r²SCAN+U predicts that trigonal GeMn3O5 (space group P-31m, No. 162) has a calculated minimum direct energy gap of 1.50 eV.
r²SCAN+U gives Cs3Co2O5 (space group C2/m) a calculated band gap E_g of 1.44 eV.
r²SCAN+D4 gives cubic copper monobromide (space group P-43m, No. 215) a volume per atom of 20.3 Å³/atom. As measured, CuBr (F-43m) has a volume of 23.03 Å³/atom (diffraction).
r²SCAN+rVV10 gives orthorhombic Hf2N2O (space group Pbcn, No. 60) a volume per atom of 11.9 Å³/atom.
r²SCAN+U predicts that Cu2CoF9 (space group P-3m1) has a current spin polarization P (maximized over direction) of 0.0 %, a maximum altermagnetic splitting ΔE_max of 0.00 eV and a mean altermagnetic band splitting of 0.000 eV.
r2SCAN gives orthorhombic B4LaOs4Y (space group F222, No. 22) a formation energy of -0.52 eV per atom.
r2SCAN gives CsCl-type GdRh a net magnetization of 3.48 Bohr magnetons per atom. In experiments on GdRh (phase not stated), the saturation moment per atom is 3.3 μB (4.2 K).
r2SCAN predicts that hexagonal AgCa (space group P63/mmc, No. 194) has a formation energy of -0.21 eV per atom. In experiments on AgCa (alpha-TlI type, Cmcm), the formation enthalpy is -56 kJ/mol (solution calorimetry).